GeSi₅C₆ in P3m1, -3% uniaxial strain along [11-20]
functional: PBEsol
calculated minimum direct band gap: 2.829 eV

LaZnSbS in P4/nmm
functional: SevenNet-l3i5 (machine-learned potential)
remark: doubtful: it relaxed to a cell whose proportions differ from the given one's by over 8%
V/N: 25.0 Å³ per atom

MgCuF₄ in Cmmm
functional: SevenNet-l3i5 (machine-learned potential)
wavenumber of the lowest-lying optical phonon at the Brillouin zone centre (negative if imaginary): -96.64 cm^-1

CdZnSc₄O₈ in F-43m
functional: PBE
remark: doubtful
direction-averaged hole mass mh (harmonic mean): 0.950 m0

PtNiSi₂ in Pmn2₁, -1% biaxial strain in the (001) plane
functional: PBE
calculated band gap Eg: 0.00 eV

B2NAs in P-6m2
functional: rev-vdW-DF2
remark: doubtful
unit cell dimension c: 6.637 angstrom

AuFeV₂O₇ in C2
functional: optB88-vdW
calculated band gap Eg: 0.45 eV

LiBiO₃ in R-3c
functional: GW (G0W0@PBE)
calculated band gap Eg: 1.21 eV
experiment: LiBiO3 (Pccn): optical gap 1.8 eV (diffuse reflectance)

BaPbAl₄Te₈ in P422
functional: PBE
formation energy from the elements: -0.66 eV/atom

Na₂TiMoO₆ in R3, +3% biaxial strain in the (0001) plane
functional: LDA
calculated minimum direct band gap: 1.745 eV

Au4PbSnP4 in Amm2
functional: PET-OMat-S (machine-learned potential)
remark: without LO-TO splitting
maximum zone-center phonon frequency (no LO-TO splitting): 485 cm^-1

PdPtSn2 in Pmn21
functional: MACE-MPA-0 (machine-learned potential)
remark: without LO-TO splitting
maximum zone-center phonon frequency (no LO-TO splitting): 170 cm^-1

SnSiC₂ in P3m1
functional: PET-OMat-S (machine-learned potential)
wavenumber of the lowest-lying optical phonon at the Brillouin zone centre (negative if imaginary): 69.62 cm^-1

IrSn₄ in Ccce
functional: r²SCAN
density of states within about 0.2 eV of the Fermi energy: 0.368 states/eV per atom

MgZnO2 in P-6m2
functional: HSE06
calculated minimum direct band gap: 3.662 eV
experiment: MgZnO2 (alloy, P63mc): band gap 4.5 eV (film)

SrPbTi₂O₆ in I-42m
functional: revPBE
remark: doubtful: it includes the strain energy of another functional's geometry
formation energy from the elements: -2.50 eV/atom

Mg₈Se₂Te₃S₃ in Pm
functional: PBE
⟨dNN⟩ (Mg site, 4-fold coordination): 2.632 angstrom

C₅Si₃ in P3m1, at 2 GPa
functional: GFN1-xTB (tight binding)
V/N: 9.8 Å³ per atom

HfSi₂ in I4/mmm
functional: SCAN
formation energy from the elements: -0.26 eV/atom

Pt₄GeSi₃ in R3, on the lattice of Ni4GeSi3
functional: PBE
density of states within about 0.2 eV of the Fermi energy: 0.239 states/eV per atom

Mg3Sb2 in P-3m1, +1.6% uniaxial strain along [0001]
functional: PET-OMat-S (machine-learned potential)
wavenumber of the lowest-lying optical phonon at the Brillouin zone centre (negative if imaginary): 70.87 cm^-1

NbW₃Se₄Te₄ in Pm, +1.5% shear strain between [010] and [100]
functional: LDA
remark: doubtful
density of states within about 0.4 eV of the Fermi energy: 0.312 states/eV per atom

TiLi₃ in Pm-3m
functional: WC
wavenumber of the lowest-lying optical phonon at the Brillouin zone centre (negative if imaginary): 187.2 cm^-1

rock-salt InP in Fm-3m
functional: r²SCAN+SOC
bulk modulus B0: 86 GPa
experiment: bulk modulus 130 GPa (6-coordinate, high-pressure phase)

hexagonal K₃Sb
functional: PET-OMAD-S (machine-learned potential)
elastic stiffness coefficient c44: 4.50 GPa
polycrystalline Poisson's ratio ν (Hill average): 0.277
longitudinal sound velocity vl (polycrystalline): 2.966 km/s
transverse sound velocity vt of the polycrystalline aggregate: 1.647 km/s
Debye temperature (elastic): 157.5 K

CuAu-ordered GaAlAs₂
functional: LDA
V/N: 22.3 Å³ per atom

GaBSb₂ in P3m1
functional: RPBE
density of states within about 0.2 eV of the Fermi energy: 0.087 states/eV per atom

YScTa₂O₈ in P2, +0.8% biaxial strain in the (001) plane
functional: PBEsol
V/N: 12.2 Å³ per atom

YScSi₂O₇ in C2
functional: PBE
calculated band gap Eg: 4.61 eV

NbCr₃Ni₂C in Fd-3m
functional: PBE
maximum spin magnetic moment on a single atom: 0.000 μ_B

YSc₂InN₄ in I4/mmm
functional: PBE
V/N: 12.9 Å³ per atom

NaCl-type InTe, at 4 GPa
functional: PBEsol
lattice constant a: 6.019 angstrom
density: 7.385 g/cm3
mean nearest-neighbour distance: 3.009 angstrom
shortest bond length from In to its first coordination sphere: 3.009 angstrom
d_max from In to its first coordination shell: 3.009 angstrom
(V − V0)/V0: -6.767 %
experiment: InTe (NaCl type, Fm-3m): a = 6.16 Å (made at high pressure and temperature); InTe (tetragonal, I4/mcm) at ambient pressure: density 6.29 g/cm³